Calculated properties

compound  space group  system  functional  remark  result  experiment
hcp Au  P63/mmc  -0.5% biaxial strain in the (11-20) plane  EAM (force field)  without LO-TO splitting  top optical phonon 132 cm⁻¹  -
CsBr  #225  on the lattice of CsCl  DFT (LDA)  -  mean electronic relative permittivity 3.037; long-wavelength refractive index (mean over directions) 1.743; birefringence (extraordinary less ordinary index) 0.000  unstrained CsBr (Pm-3m): electronic permittivity = 2.78, refractive index = 1.6984 (at 589.3 nm)
InGaSTe  #6  -  DFT-PBE  -  elastic Debye temperature 160.7 K  -
ordered Sn₀.₁₂₅Ge₀.₈₇₅  #156  -  GFN1-xTB (tight binding)  -  volume 25.3 Å³ per atom  -
Rh2O3  R-3c  +1.6% biaxial strain in the (0001) plane  DFT-PBE  -  lowest optical phonon at the zone centre (negative if imaginary) 186.0 cm⁻¹  -
HfNb₃O₈  #21  on the lattice of HfTi3O8  DFT-r2SCAN  -  mean distance to the nearest neighbour 1.951 Å; mean distance from the Nb site to its 6 nearest neighbours 1.980 Å  -
TaNb₂C₃  #12  C2/m order  PET-OMat-S (machine-learned potential)  -  volume 11.4 Å³ per atom  -
C₃Si  #115  +1% biaxial strain in the (001) plane  rSCAN  -  energy relative to the unstrained cell 3.034 meV/atom; mean in-plane stress, positive in tension 6.143 GPa  -
Ba₂LaCo₃O₇  #47  -  PET-OMat-S (machine-learned potential)  -  bulk modulus 106 GPa  -
rock-salt LiI  -  -  DFT-PBE  -  elastic Debye temperature 198.4 K  Debye temperature = 176 K (from elastic constants)
TiO2(B)  C2/m  +3% biaxial strain in the (001) plane  DFT-PBEsol  doubtful  hole mass (harmonic mean over directions) 4.342 m_e  unstrained TiO2 (anatase, I41/amd): hole mass = 0.8 m_e (298 K)
WC-type MoP  -  -  DFT-PBE  -  lowest optical phonon at the zone centre (negative if imaginary) 393.1 cm⁻¹  -
SrCdDySbO₆  #216  -  DFT-PBE  -  net moment 0.53 μB per atom  -
ordered Sc₀.₅In₀.₅N  #166  -  DFT-PBE  without LO-TO splitting  top optical phonon 593 cm⁻¹  -
YVN₂Br₂  #160  -  DFT-PBE  -  mean electron mass 5.55 electron masses  -
MoWO₅  #107  -  DFT-PBE  -  volume 18.0 Å³ per atom  -
PbSnO₂  #99  -  HSE06@PBE  -  calculated band gap 1.12 eV  -
MgZnSe2  Pmn21  -  HSE06@PBE  -  calculated band gap 2.91 eV  -
Cs2HgS2O6  R-3m  -  BLYP  -  hole mass (harmonic mean over directions) 7.672 m_e; shear modulus (Hill average) 11.38 GPa; Young's modulus (Hill average) 31.14 GPa; elastic constant C11 70.35 GPa; elastic constant C12 51.82 GPa  -
ordered Hg₀.₅Zn₀.₅Se  #156  P3m1 order with 12% unlike pairs  DFT-PBEsol  -  energy of formation -0.40 eV per atom  -
InBPAs  #156  -  DFT-PBEsol  -  density 5.040 g/cm³; mean distance to the nearest neighbour 2.148 Å; lattice constant a 3.712 Å; lattice constant c 6.393 Å; mean distance from the B site to its 4 nearest neighbours 2.168 Å  -
HgZnSnSe2S2  C2  -  DFT-PBEsol  -  energy of formation -0.40 eV per atom  -
SnGeSi4N8  Pm  -  DFT-r2SCAN  -  mean electron mass 0.45 electron masses  -
Pb2ZrTiO6  Pmm2  -  SevenNet-0 (machine-learned potential)  -  lowest optical phonon at the zone centre (negative if imaginary) 44.64 cm⁻¹  -